DFT results

Formula  Symmetry  System  Theory  Remark  Result  experiment
RuNi  P4/mmm  on the lattice of RuIr  PBE  -  lowest ω_opt(Γ) (< 0 if imaginary) 133.5 1/cm  -
Sr2HfSnO6  I4/m  +2% uniaxial strain along [110], other dimensions held  LDA  without LO-TO splitting  highest optical phonon frequency at Γ 796 1/cm  -
Hf3Zr2CN4  R3m  -  PET-OMat-S (machine-learned potential)  -  heat of formation -1.68 eV per atom  -
SnHgZnTe3  P3m1  -  PET-OMAD-S (machine-learned potential)  without LO-TO splitting  highest optical phonon frequency at Γ 174 1/cm  -
CoPt2Ni  P3m1  +3% biaxial strain in the (0001) plane  LDA  -  total magnetic moment per atom 0.82 μB per atom  -
Ni2Zn2Nb2O9  P-3c1  -  PBE+U  -  heat of formation -2.21 eV per atom  -
Sb3AlB2P6  P31m  -  PET-MAD-S 1.6 (machine-learned potential)  without LO-TO splitting  highest optical phonon frequency at Γ 608 1/cm  -
Lu2Pb2O7  C2/m  -  PBE  -  V/N 17.1 A^3/atom  -
In2AlN3  Cmc21  at 10 GPa  PBE  -  V/N 13.2 A^3/atom  -
Zr3O  P6322  -1.5% uniaxial strain along [11-20], other dimensions held  MACE-MPA-0 (machine-learned potential)  -  strain energy per atom 2.978 meV/atom; σ (uniaxial, tension positive) -3.483 GPa  -
MgZnO2  Ima2  +2.25% uniaxial strain along [010]  HSE06@PBE  -  calculated electronic band gap 3.53 eV  Mg0.5Zn0.5O (alloy): band gap 4.5 eV (film)
Ba2SbVO6  P4/mmm  spins ferromagnetic  PBE  -  heat of formation -2.29 eV per atom  -
monoclinic HfO2  P21/c  +0.75% biaxial strain in the (001) plane  PBE  doubtful  strain energy per atom 1.503 meV/atom  -
TaNb2N3  Immm  at 2 GPa  PBEsol  -  D(E) averaged from about 0.2 eV below to about 0.2 eV above E_F 0.458 states/eV per atom  -
Mn4SiGe3  R3  -  PBE  -  total magnetic moment per atom 0.96 μB per atom  -
TiOF  R-3m  -  SCAN  -  total magnetic moment per atom 0.33 μB per atom  -
rutile-type RuO2  -  at 9 GPa  LDA  -  calculated electronic band gap 0.00 eV  RuO2 (P42/mnm) at ambient pressure: band gap 0 eV (a metal, no gap)
CoZrP2  P4/nmm  -  r2SCAN  -  calculated electronic band gap 0.00 eV  -
LaIn2Sn  P4/mmm  +1.5% biaxial strain in the (110) plane  MACE-MPA-0 (machine-learned potential)  -  strain energy per atom 3.524 meV/atom; average in-plane stress (tensile positive) 1.337 GPa  -
WRu2  P-3m1  -  PBE  -  lowest ω_opt(Γ) (< 0 if imaginary) -86.58 1/cm  -
cubic WC  -  -  PBE  -  transverse elastic wave velocity in the polycrystal 3.289 km/s; θ_D from the mean sound velocity 499.2 K  WC (P-6m2): transverse speed of sound 4.3 km/s (ceramic, hot-pressed, 2.8 wt% W2C, about 1% porosity); WC (hexagonal, P-6m2): Debye temperature 493 K (calorimetric, computed per mole of metal atoms only, low-temperature specific heat)
In2GaAl3P6  P-4m2  -2% biaxial strain in the (110) plane  r2SCAN  -  calculated electronic band gap 1.71 eV  -
RbKAl2Cl8  Cmmm  -  LDA  -  V/N 24.7 A^3/atom  -
GaAlN2  Pm  -  MACE-MPA-0+D3(BJ) (machine-learned potential)  -  heat of formation -1.09 eV per atom  -